Computed values

Crystal & Space group & Case & observed & Method & Remark & Result \\
\hline
L12 Ni3Pt & Pm-3m & - & a = 3.646 Å (295 K) & PBEsol & - & density 13.22 g/cm³; mean distance to the nearest neighbour 2.545 Å; lattice constant a 3.599 Å; mean distance from the Pt site to its 12 nearest neighbours 2.545 Å \\
Sc$_5$AsSe$_4$ & Immm, orthorhombic & - & - & PBEsol & - & computed band gap 0.00 eV \\
VCdBr$_4$ & C2/m, monoclinic & parallel (FM) spin order & - & GAM & - & net magnetic moment 0.50 μB per atom \\
Ba$_3$SrMg$_4$ & P4/mmm, tetragonal & - & - & PBEsol & - & density of states within about 0.2 eV of the Fermi level 0.841 states/eV per atom \\
alpha-Fe2O3 & R-3c & at 10 GPa & Fe2O3 (α, R-3c) at ambient pressure: ordered moment = 4.9 μB (for Fe) & r2SCAN & doubtful: the run may have ended in a false, metastable or unconverged electronic or spin state & density of states within about 0.2 eV of the Fermi level 0.234 states/eV per atom; spin polarisation near the Fermi level -100 %; largest spin moment on one atom 0.965 μB \\
Pb4GeS5 & I4 & -1.6% biaxial strain in the (001) plane & - & r2SCAN & - & lattice constant a 9.144 Å; lattice constant c 5.983 Å; density 7.049 g/cm³; mean distance to the nearest neighbour 2.744 Å; shortest distance from Pb to its first shell of neighbours 2.891 Å; longest distance from Pb to its first shell of neighbours 3.072 Å \\
LN-type ZnSnO$_3$ & - & (11$\bar{2}$0)-plane biaxial strain: -0.75% & - & PET-OMat-S (machine-learned potential) & - & volume 11.7 Å³ per atom \\
Rh$_3$Co & Pm$\bar{3}$m, cubic & +1.5% axial strain along [110] at fixed cross-section & - & PBEsol & - & computed band gap 0.00 eV \\
Hf$_2$SnSe$_4$Te$_2$ & C2/m, monoclinic & - & - & r²SCAN+D3(BJ) & - & density of states within about 0.2 eV of the Fermi level 0.190 states/eV per atom \\
MgBH5 & C2/c & - & - & B3PW91 & - & computed smallest direct gap 6.680 eV \\
MnSnGe & I4mm, tetragonal & parallel (FM) spin order & - & PBEsol & - & lattice constant a 3.279 Å; lattice constant c 9.513 Å; density 7.995 g/cm³; mean distance to the nearest neighbour 2.619 Å \\
CaSiSe3 & Pm-3m & - & - & GAM & - & bulk modulus 50 GPa \\
Ru$_2$NiCuAl$_2$ & P4mm, tetragonal & external pressure of 10 GPa & - & r2SCAN & - & change in volume -4.269 % \\
fluorite-type AuAl$_2$ & - & - & band gap = 0 eV (a metal, no gap) & PBEsol & - & computed band gap 0.00 eV \\
K2LiTiCl6 & P-3m1 & - & - & TASK & - & largest spin moment on one atom 0.939 μB \\
RuMn$_2$Al$_3$ & P4/mmm, tetragonal & - & - & r2SCAN & doubtful & formation energy -0.47 eV per atom \\
Cs2CaMn2Te4 & C2/m & - & - & CAM-B3LYP & - & computed band gap 5.74 eV \\
K$_5$PdAgO$_2$ & P4/mmm, tetragonal & - & - & LDA & doubtful: the gap is so narrow that the bands may be crossed or inverted & computed band gap 0.06 eV \\
Sc$_2$HfN$_3$ & P$\bar{3}$m1, trigonal & - & - & HSE06 & - & computed band gap 0.00 eV \\
TaCo & Pm$\bar{3}$m, cubic & (001)-plane biaxial strain: -2% & - & PBEsol & not the ground state; doubtful & density of states within about 0.2 eV of the Fermi level 1.403 states/eV per atom; magnetocrystalline anisotropy (positive for an easy axis) 0.451 meV/atom; magnetocrystalline anisotropy per volume (positive for an easy axis) 5.162 MJ/m³; energy relative to the unstrained cell -2.517 meV/atom \\
Bi$_2$TaPO$_8$ & P2/c, monoclinic & - & - & PBEsol & - & hole mass (harmonic mean over directions) 1.203 m_e \\
BiTe & Fm$\bar{3}$m, cubic & - & - & HSE06 & - & density of states within about 0.2 eV of the Fermi level 0.722 states/eV per atom; mean Fermi velocity 13.27 10⁵ m/s \\
MnFe$_{14}$Al & Cmmm, orthorhombic & under uniaxial strain of +1% in the [001] direction & - & r2SCAN & - & density of states within about 0.4 eV of the Fermi level 0.739 states/eV per atom; spin polarisation near the Fermi level -16.37 %; largest spin moment on one atom 2.594 μB \\
Na2ScRuO6 & P4/mmm & P4/mmm order with 67% unlike pairs & - & PBEsol & doubtful & energy relative to the Fm-3m order 66.66 meV/atom \\
Ge$_3$Si & C2/m, monoclinic & under uniaxial strain of +1% in the [100] direction & - & r2SCAN & - & longest distance from Si to its first shell of neighbours 2.424 Å \\
TiIrO$_3$ & R$\bar{3}$m, rhombohedral & - & - & PBEsol+DMFT & - & largest lasting moment of a d shell in the paramagnet 1.018 μB; largest instantaneous moment of a d shell 1.550 μB; mass enhancement of the quasiparticles 2.572 \\
Nb$_4$GaC$_3$ & P6$_3$/mmc, hexagonal & (0001)-plane biaxial strain: -0.8% & - & PET-MAD-S 1.6 (machine-learned potential) & - & volume 12.9 Å³ per atom \\
C4H9NO2Se & P-1 & +0.5% uniaxial strain along [010] & - & r²SCAN+D3(BJ) & - & energy relative to the unstrained cell 0.057 meV/atom; uniaxial stress, positive in tension 0.251 GPa \\
Ta$_5$V$_3$N$_8$ & Amm2, orthorhombic & - & - & HSE06 & - & computed band gap 0.00 eV \\
Hf$_3$CN$_2$ & C2/m, monoclinic & ordered C2/m structure with 44% unlike-atom pairs & - & PBEsol & - & volume 11.6 Å³ per atom \\
HfScAl & P63/mmc & - & - & r2SCAN & - & elastic constant C33 168.4 GPa; elastic constant C44 55.88 GPa; Poisson's ratio (Hill average) 0.298; longitudinal speed of sound in a polycrystal 4.728 km/s; transverse speed of sound in a polycrystal 2.535 km/s; elastic Debye temperature 308.8 K \\
Nb2S3Te & - & sheet, +0.8% uniaxial strain along a shortest lattice vector & - & mBEEF & doubtful & work function 6.13 eV \\